1. Bi1 O6 Pb2 Ta1 (P4/mmm, No. 123): GGA-PBEsol atomic volume 15 Å³ per atom
2. Al3 Ga1 N4 (Cm, No. 8), ordered Cm structure with 46% unlike-atom pairs: GGA-PBEsol atomic volume 11 Å³ per atom
3. Cs2MnO3 (Cmce): PBE+U atomic volume 23 Å³ per atom
4. Hf1 N3 Ti1 Zr1 (P3m1, No. 156), +0.5% [0001] uniaxial strain: SevenNet-l3i5 (machine-learned potential) atomic volume 11 Å³ per atom
5. Hg1 Se2 Te2 Zn3 (P3m1, No. 156), (0001) in-plane biaxial strain of +1.5%: PBEsol+U atomic volume 27 Å³ per atom
6. C2 Nb1 Ta1 (P4/mmm, No. 123): PET-OMat-S (machine-learned potential) atomic volume 11 Å³ per atom
7. YSc2Ga2N5 (Imm2), -1.6% uniaxial strain along [001]: r²SCAN atomic volume 11 Å³ per atom
8. Mg1 O2 Zn1 (R3m, No. 160): PET-MAD-S 1.6 (machine-learned potential) atomic volume 12 Å³ per atom
9. As3 Ga4 P1 (I4̄2m, No. 121): DFT-LDA atomic volume 22 Å³ per atom
10. Ti2TaMoSi4 (Pmm2): GGA-PBEsol atomic volume 15 Å³ per atom
11. LiMg6GaO8 (P4/mmm), +2% uniaxial strain along [110]: CHGNet 0.3.0 (machine-learned potential) atomic volume 10 Å³ per atom
12. N4 Ti1 V2 W1 (Pmm2, No. 25): PET-OMat-S (machine-learned potential) atomic volume 9 Å³ per atom
13. Co8 Ta1 Ti2 W1 (R3m, No. 160): SevenNet-0 (machine-learned potential) atomic volume 12 Å³ per atom
14. B1 Re3 (Cmcm, No. 63): PET-OMat-S (machine-learned potential) atomic volume 13 Å³ per atom; vs expt.: volume 12.21 Å³/atom (diffraction)
15. Al1 Ga5 N6 (Cm, No. 8): GGA-PBE atomic volume 12 Å³ per atom
16. ThCr2Si2-type KNi₂Se₂: GGA-PBE atomic volume 21 Å³ per atom; vs expt.: volume 20.49 Å³/atom (diffraction)
17. HgZnS2 (R3m): DFT-LDA atomic volume 22 Å³ per atom
18. cristobalite-type GeO₂ (P4₁2₁2, No. 92), +1% [110] uniaxial strain: DFT-LDA atomic volume 13 Å³ per atom; vs expt.: unstrained GeO2 (P42/mnm): volume 9.23 Å³/atom (diffraction)
19. 8H-ZnS (P6₃mc, No. 186), +1.5% [0001] uniaxial strain: r²SCAN atomic volume 20 Å³ per atom; vs expt.: unstrained ZnS (8-layer polytype, P63mc): volume 19.71 Å³/atom (diffraction)
20. GeSiO4 (P-421m): rigid-ion Morse (force field) atomic volume 9 Å³ per atom
21. SiGe11 (P3m1): GGA-PBE atomic volume 24 Å³ per atom
22. β-Si₃N₄, (101̄0) in-plane biaxial strain of +2%: PET-OMat-S+D3(BJ) (machine-learned potential) atomic volume 11 Å³ per atom; vs expt.: unstrained Si3N4 (P63/m): volume 10.42 Å³/atom (diffraction)
23. Mo1 N6 Nb5 (Amm2, No. 38): PET-OMAD-S (machine-learned potential) atomic volume 10 Å³ per atom
24. MoWS2Se2 (P3m1): PBE+D3(BJ) atomic volume 19 Å³ per atom